{"formula": "ordered Cd0.6Zn0.4S(100)", "sg": "No. 5", "case": "8.9 Å thick", "xc": "DFT-LDA", "calculated smallest direct gap [eV]": 1.201}
{"formula": "NaSnF2Br(010)", "sg": "No. 11", "case": "6.1 Å thick", "xc": "HSE12s", "calculated smallest direct gap [eV]": 4.549}
{"formula": "Zn2In2O5", "sg": "R3m", "case": "(11-20) surface, 5.2 Å film", "xc": "r2SCAN+D3(BJ)-ATM", "calculated smallest direct gap [eV]": 1.135}
{"formula": "KTaO3(10-11)", "sg": "No. 148", "case": "13.6 Å thick", "xc": "GGA-PBEsol", "calculated smallest direct gap [eV]": 4.373, "measured": "bulk KTaO3 (Pm-3m): smallest direct gap 4.15 eV (295 K, spectroscopic ellipsometry)"}
{"formula": "Ag3AuSe2(10-10)", "sg": "No. 155", "case": "6.3 Å thick", "xc": "HSE", "calculated smallest direct gap [eV]": 1.879, "measured": "bulk Ag3AuSe2 (I4132): band gap 0.9 eV (powder, diffuse reflectance)"}
{"formula": "Y2Ge3N4O3", "case": "(100) film, about 8 Å thick (on the ordered crystal's own axes)", "xc": "r²SCAN", "calculated smallest direct gap [eV]": 1.134}
{"formula": "Ba2Cu2HfS5", "sg": "No. 12", "xc": "HISS", "calculated smallest direct gap [eV]": 1.654, "directionally averaged hole effective mass (harmonic mean) [m₀]": 0.550}
{"formula": "Cu2ZnCl4(101)", "sg": "No. 121", "case": "4.7 Å thick", "xc": "HSE", "calculated smallest direct gap [eV]": 3.858}
{"formula": "Hf4TiSSe9", "sg": "Cm", "xc": "optB88-vdW", "calculated smallest direct gap [eV]": 0.236}
{"formula": "Cd2SnSiP4", "sg": "I-4", "case": "(100) surface, 5.8 Å film", "xc": "HISS", "calculated smallest direct gap [eV]": 1.742}
{"formula": "BeTl2GeTe4(001)", "sg": "No. 121", "case": "16.4 Å thick", "xc": "HSEsol", "calculated smallest direct gap [eV]": 0.838}
{"formula": "SrOsO3", "sg": "No. 12", "xc": "HSE", "remark": "doubtful", "calculated smallest direct gap [eV]": 0.544}
{"formula": "SnPtS2Te2", "sg": "Imm2", "xc": "HSE", "remark": "doubtful", "calculated smallest direct gap [eV]": 0.259}
{"formula": "NaSe(11-20)", "sg": "No. 194", "case": "9.3 Å thick", "xc": "HISS", "calculated smallest direct gap [eV]": 2.099}
{"formula": "Tl2CdGeS4", "sg": "No. 121", "xc": "HSE", "calculated smallest direct gap [eV]": 1.643}
{"formula": "Rb2CuAuCl6(100)", "sg": "No. 139", "case": "10.5 Å thick", "xc": "DFT-LDA", "calculated smallest direct gap [eV]": 0.648}
{"formula": "ordered AgAlS0.5Se1.5(100)", "sg": "No. 5", "case": "5.4 Å thick", "xc": "GW (G₀W₀@r2SCAN)", "calculated smallest direct gap [eV]": 4.027}
{"formula": "ZnBi2O4", "sg": "C2/m", "case": "(010) surface, 5.1 Å film", "xc": "HSE", "calculated smallest direct gap [eV]": 2.952}
{"formula": "Ca2MgO3(001)", "sg": "No. 71", "case": "19.5 Å thick", "xc": "HSE", "calculated smallest direct gap [eV]": 3.119}
{"formula": "NaGeP", "sg": "P63mc", "case": "(11-20) surface, 7.2 Å film", "xc": "HISS", "calculated smallest direct gap [eV]": 1.365}
{"formula": "BaO", "sg": "P63/mmc", "case": "(10-10) surface, 3.9 Å film", "xc": "HSE", "calculated smallest direct gap [eV]": 2.853, "measured": "bulk BaO (NaCl type, Fm-3m): smallest direct gap 3.98 eV (single crystal, 2 K, direct gap at X point)"}
{"formula": "InAlS2Se", "sg": "Cmc21", "case": "sheet, 2 layers", "xc": "revTPSS", "calculated smallest direct gap [eV]": 2.245}
{"formula": "K2NaI3", "sg": "No. 71", "xc": "r²SCAN", "calculated smallest direct gap [eV]": 4.395}
{"formula": "PtSSe", "sg": "No. 164", "case": "2D sheet, 4-layer stack", "xc": "HSE06+D3(BJ)", "calculated smallest direct gap [eV]": 1.205}